With r2SCAN meta-GGA, we obtain for Al2Ni2Si [#156] a shear modulus of 104 GPa and a Young's modulus of 256 GPa.
Calculations on AlCrO3 [R-3] with r2SCAN+U yield a shear modulus of 141 GPa and a Young's modulus of 355 GPa.
Calculations on AgCoF5 [C2/c] with r2SCAN+U+rVV10 yield a shear modulus of 19 GPa and a Young's modulus of 50 GPa.
With r2SCAN meta-GGA, we obtain for Hf5Nb7TeS5 [P4mm] a shear modulus of 57.2 GPa and a Young's modulus of 143 GPa.
Calculations on InTiPd2 [#225] with r2SCAN meta-GGA yield a shear modulus of 30 GPa and a Young's modulus of 84.7 GPa.
With r2SCAN meta-GGA, we obtain for NaSbO3 [Pm-3m] a shear modulus of 120 GPa and a Young's modulus of 296 GPa.
With r2SCAN meta-GGA, we obtain for VAlMgO4 [#63] a shear modulus of 68 GPa and a Young's modulus of 181 GPa.
Calculations on Ga2In4Co6Sc [#191] with DFT (PBEsol) yield a shear modulus of 28 GPa and a Young's modulus of 80 GPa.
Calculations on ReCs2F6 [#164] with r2SCAN meta-GGA yield a shear modulus of 12 GPa and a Young's modulus of 32 GPa.
Calculations on SnCo2Sc [#139] with r2SCAN meta-GGA yield a shear modulus of 83 GPa and a Young's modulus of 208 GPa.
With r2SCAN meta-GGA, we obtain for Ni5Ca3 [#194] a shear modulus of 34 GPa and a Young's modulus of 89 GPa.
In experiments on MgCO3 (R-3c), the shear modulus is 68 GPa (Voigt-Reuss-Hill average of ultrasonic constants) and the Young's modulus is 169.7 GPa (magnesite). Calculations on calcite-type MgCO3 with r2SCAN+rVV10 yield a shear modulus of 74 GPa and a Young's modulus of 185 GPa.